intermetallic MgRh2Sn4 [R-3m, No. 166] was studied in r2SCAN, where its plasma energy equals 5.25 eV, its root mean square (RMS) electron velocity on the Fermi surface equals 7.51 ×10⁵ m/s, its ρ0λ product equals 13.9 ×10⁻¹⁶ Ω m², its lowest plasma frequency ωp equals 3.03 eV, its plasma frequency along the direction where it is highest equals 6.07 eV and its best-axis ρλ equals 10.6 ×10⁻¹⁶ Ω m².

Within r2SCAN, Nb7Te6 (niobium telluride) [P-1, No. 2] is found to have an average atomic basin volume of niobium from Bader analysis of 16.5 Å³ and an average atomic basin volume of tellurium from Bader analysis of 32.4 Å³.

The Mössbauer signal from 121Sb nuclei in Au3Sb2 (gold antimonide) [Ibam, No. 72] was studied in r2SCAN, where its Sb isomer shift relative to InSb equals -2.05 mm/s, its Sb Mössbauer quadrupole coupling constant e²qQ equals 3.13 mm/s, its Sb-site Vzz equals -7.13 ×10²¹ V/m² and its ηQ(Sb) equals 0.20.

Within r2SCAN, HfCo4B4 [P42/n] is found to have a Hf 5d orbital occupancy per atom of 2.9, a centre of gravity of the occupied Hf 5d states with respect to the Fermi energy of -3.65 eV, a Co 3d orbital occupancy per atom of 7.8, a centre of gravity of the occupied Co 3d states with respect to the Fermi energy of -2.64 eV, a B 2p orbital occupancy per atom of 2.7 and a centre of gravity of the occupied B 2p states with respect to the Fermi energy of -4.99 eV.

Sr3CuNb2O9 [C2/m] was studied in r2SCAN+U, where its mean Cu spin magnetic moment including the spin polarization it induces equals 1 μB.

intermetallic Mg5Pt [Pmma, No. 51] was studied in r2SCAN, where its plasma energy equals 5.74 eV, its root mean square (RMS) electron velocity on the Fermi surface equals 7.81 ×10⁵ m/s, its ρ0λ product equals 12.5 ×10⁻¹⁶ Ω m², its lowest plasma frequency ωp equals 5.20 eV, its plasma frequency along the direction where it is highest equals 6.56 eV and its best-axis ρλ equals 9.68 ×10⁻¹⁶ Ω m².

Within r2SCAN, SrIrAl2 [R-3m] is found to have an ε1 at 633 nm of -5.2 and an optical dielectric constant (imaginary part, 633 nm) of 11.

Within r2SCAN, beta-Ti3Au is found to have a Ti 3d orbital occupancy per atom of 3.0, a centre of gravity of the occupied Ti 3d states with respect to the Fermi energy of -1.15 eV, an Au 5d orbital occupancy per atom of 9.4 and a centre of gravity of the occupied Au 5d states with respect to the Fermi energy of -5.57 eV.

black phosphorus (P) was studied in r2SCAN+rVV10, where its imaginary part of the interband dielectric function at 3 eV equals 8.1 and its imaginary part of the interband dielectric function at 5 eV equals 16.

Within r2SCAN+rVV10 shifted to the HSE06 gap, C14H10BrF3O4 [P-1] is found to have a RI at 589 nm (vibration direction 55° from a) of 1.56, a RI at 589 nm (vibration direction 40° from a) of 1.78 and a RI at 589 nm (vibration direction 32° from b) of 2.08.

Ta3NbS6 (tantalum niobium sulfide) [P6_322, No. 182] was studied in r2SCAN, where its atomic volume equals 18 Å³/atom.

Sr3Ir2Ge4 (strontium iridium germanide) [C2/m, No. 12] was studied in r2SCAN, where its N(EF) with SOC equals 0.51 per eV per atom.

Within r2SCAN, La2Ir4SnAs3 [P-4m2] is found to have a N_4p(EF) of As in states/(eV·As atom) of 0.31.

Within r2SCAN, intermetallic NiPd4Ag [P4/mmm, No. 123] is found to have a worst-axis resistivity scaling figure of merit ρ0 × λ of 14.1 ×10⁻¹⁶ Ω m² and a transport spin polarisation of 19 %.

Li2YScPd2Sn2 [P-4m2, No. 115] was studied in r2SCAN, where its formation enthalpy equals -0.8 eV/atom.

SnGeF6 [C2/m, No. 12] was studied in r2SCAN, where its stiffness matrix element C44 equals 21.5 GPa, its stiffness matrix element C55 equals 30.5 GPa, its stiffness matrix element C66 equals 26.5 GPa, its stiffness matrix element C15 equals 11.8 GPa, its stiffness matrix element C25 equals -4.6 GPa and its stiffness matrix element C35 equals 19.4 GPa.

intermetallic Ti4NbGa3 [I4/mcm, No. 140] was studied in r2SCAN, where its abs(CQ) for Nb equals 129 MHz and its highest nuclear quadrupole resonance frequency of niobium equals 21.5 MHz.

Within r2SCAN, Sc2Rh2Zn15 [R-3m] is found to have an imaginary part of the interband dielectric function at 3 eV of 15 and an imaginary part of the interband dielectric function at 5 eV of 8.3.

Within r2SCAN+rVV10, CsCl-type RbBr [Pm-3m] is found to have a ratio of bulk modulus to shear modulus of 1.64, a longitudinal sound velocity vL of 2.97 km s⁻¹, a transverse elastic wave velocity vt of 1.72 km s⁻¹, a mean sound speed of 1.91 km s⁻¹, a Debye temperature of 176 K and a lower limit of lattice thermal conductivity of 0.34 W/(m K). As measured, RbBr (Fm-3m) has a longitudinal speed of sound of 2.591 km/s (isotropic speed), a transverse speed of sound of 1.403 km/s (isotropic speed) and a Debye temperature of 129 K (from elastic constants).

intermetallic CaEuAu2Bi2 [P3m1, No. 156] was studied in r2SCAN+rVV10, where its calculated band-gap energy (incl. SOC) equals 0.00 eV.

Within r2SCAN+rVV10, the 237Np Mössbauer spectrum of Rb3Np3ZrS8 [R-3m] is found to have a Np isomer shift relative to NpAl2 of 20 mm/s.

Within r2SCAN, YSbS [I4/mmm, No. 139] is found to have a volume-normalised absorption cross-section of a small spherical particle in water over 400–700 nm of 20 μm²/μm³ and a volume-normalised absorption cross-section of a small spherical particle in water over 700–1350 nm of 6.0 μm²/μm³.

Within r2SCAN, Fe2TiSi (iron titanium silicide) [P4/mmm, No. 123] is found to have an average atomic basin volume of iron from Bader analysis of 12.2 Å³, an average atomic basin volume of titanium from Bader analysis of 8.4 Å³ and an average atomic basin volume of silicon from Bader analysis of 12.3 Å³.

intermetallic Zn2Sn [Cmcm, No. 63] was studied in r2SCAN, where its colour parameter L* equals 93, its colour parameter a* equals 0.00, its CIELAB b* equals 0.00 and its CIE 1976 a,b chroma equals 0.00.